Computed values

YbPtGe(010) surface (Pnma), 8.7 Å film; PBEsol; work function: 3.96 eV
Ta3Al2(100) surface (P4/mbm), 10.4 Å film; LDA; work function: 4.54 eV
NbMo2(001) surface (I4/mmm), 19.1 Å film; PBEsol; work function: 3.98 eV
IrPtSi (F-43m), (110) surface, 8.0 Å film; r2SCAN+D3(BJ)-ATM; work function: 5.13 eV
FeNiGe (P63/mmc), (11-20) surface, 8.0 Å film; optB88-vdW (remark: not the ground state); work function: 4.71 eV
TaNbW2(110) surface (P4/mmm), 6.8 Å film; HSEsol+SOC; work function: 4.95 eV
Hf3TiSe8 (R-3m), sheet, 2 layers; LDA; work function: 5.61 eV
CoAg3Zn4(110) surface (P4/mmm), 6.0 Å film; r2SCAN; work function: 4.35 eV
NiAl2, (100) surface slab, about 8 Å thick ({100} on the underlying tetragonal axes); PBEsol; work function: 4.62 eV
YbTl3(111) surface (Pm-3m), 10.9 Å film; PBEsol; work function: 3.68 eV
BaAuGe(11-20) surface (P-6m2), 6.7 Å film; LDA; work function: 2.87 eV
Nb8Co(100) surface (I4/mmm), 9.6 Å film; PBEsol; work function: 3.83 eV
Nb2RhS6, two-dimensional (2D) nanosheet; r2SCAN+SOC; work function: 6.14 eV
Ru (ruthenium) (R-3m), (0001) slab, 10.7 Å film; rev-vdW-DF2; work function: 5.23 eV [expt.: Ru (P63/mmc): work function 5.4 eV ((0001) face)]
RaWF6(11-20) surface (R-3m), 3.8 Å film; r2SCAN; work function: 3.35 eV
Au3CuIn (Pmmn), (100) surface, 8.3 Å film; r2SCAN; work function: 4.53 eV
TiAl (titanium aluminide) (Pmma), (010) slab, 5.8 Å film; PBEsol; work function: 4.01 eV
Fe4IrAl5(110) surface (P4/mmm), 8.2 Å film; GAM (remark: doubtful); work function: 4.53 eV
WRh3(111) surface (Pm-3m), 11.0 Å film; r2SCAN; work function: 5.19 eV
Ba3CaMg(010) surface (Cmcm), 12.1 Å film; r2SCAN; work function: 2.36 eV
Sr2Zn3(110) surface (Cmce), 9.9 Å film; PBEsol; work function: 2.74 eV
CaAu2Si2(100) surface (I4/mmm), 10.8 Å film; PBEsol+D3(BJ); work function: 4.29 eV
HfNb2N(100) surface (P4/nmm), 9.7 Å film; HSE06; work function: 3.42 eV
Ta3V2C5, (100) surface slab, about 9 Å thick ({211} on the underlying cubic axes), with W for the outermost Ta; PBEsol; work function: 4.58 eV